Computed values

PBEsol predicts that SnBa$_{2}$Te$_{3}$ [No. 164] (remark: without LO-TO splitting) has a maximum zone-center phonon frequency (no LO-TO splitting) of 126 cm^-1.
PBEsol gives AlNaSiS$_{4}$ [No. 82] (remark: doubtful: two programs disagree under PBEsol) an electron effective mass of 1.34 m₀.
r2SCAN gives Sb$_{2}$GaP$_{2}$As [No. 44] a density of states N(E) averaged over approximately E$_{F}$ ± 0.2 eV of 0.262 states/eV per atom.
HSE06 gives InAlB$_{8}$P$_{6}$Sb$_{4}$ [No. 6] (+2% uniaxial strain along [010], other dimensions held) a calculated electronic band gap of 0.88 eV.
PET-OMat-S (machine-learned potential) gives Zn$_{2}$PtCa$_{2}$ [No. 71] a formation energy from the elements of -0.58 eV/atom.
HISS predicts that higher manganese silicide Mn$_{4}$Si$_{7}$ has a calculated minimum vertical band gap of 1.535 eV. In the lab, Mn4Si7 (P-4c2) shows a smallest direct gap of 0.9 eV (film, optical absorption).
PBEsol predicts that Ba$_{2}$SiTeSe$_{3}$ [No. 11] has a direction-averaged hole mass m$_{h}$ (harmonic mean) of 0.557 m₀.
PBEsol gives GaNiIrMg [No. 216] a unit-cell edge length a of 5.986 Å, a density of 10.68 g/cm3 and a ⟨d$_{NN}$⟩ of 2.592 Å.